Calculated properties

| Compound | Space group | System | Method | Mean atomic volume [Å^3/atom] | observed |
|---|---|---|---|---|---|
| Si₂CN₄ | Aea2 | -1.2% (001) biaxial strain | PW91 | 13.2 | - |
| Na₂TiMoO₆ | R3 | - | GGA-PBEsol | 11.3 | - |
| Rb2AgMnF6 | Fm-3m | - | MACE-MPA-0 (machine-learned potential) | 17.3 | - |
| ordered Ge₀.₂₅Si₀.₇₅O₂ | Imm2 | - | GGA-PBE | 8.5 | - |
| ZrWMo4N6 | P3m1 | at 2 GPa | PET-OMat-S (machine-learned potential) | 10.4 | - |
| HfMoS₄ | P6̄m2 | - | vdW-DF2 | 21.9 | - |
| Co₂PdNiGe₄ | Pm | +0.75% (001) biaxial strain | GGA-PBE | 14.3 | - |
| K₃LaI₆ | Fm3̄m | - | SevenNet-0 (machine-learned potential) | 54.5 | - |
| HfV₂Si₃C₆ | P31m | - | MACE-MPA-0 (machine-learned potential) | 11.6 | - |
| V2SnGe | Pmmm | at 12 GPa | PET-OMat-S (machine-learned potential) | 15.1 | - |
| RhCoAl₄ | P4/mmm | - | MACE-MPA-0 (machine-learned potential) | 15.7 | - |
| NaFeTlO₃ | Fddd | - | PBE+U | 12.9 | - |
| maldonite (Au₂Bi) | - | under an applied pressure of 1.5 GPa | GGA-PBE | 21.7 | Au2Bi (Fd-3m) at ambient pressure: volume = 20.87 Å³/atom (diffraction) |
| Al2PAs | R3m | - | PET-OMat-S+D3(BJ) (machine-learned potential) | 21.5 | - |
| Ge₂CO₂ | I4̄m2 | +1% (001) biaxial strain | r2SCAN+D3(BJ) | 11.8 | - |
| Sn₂PbSi | R3m | - | RPBE | 35.4 | - |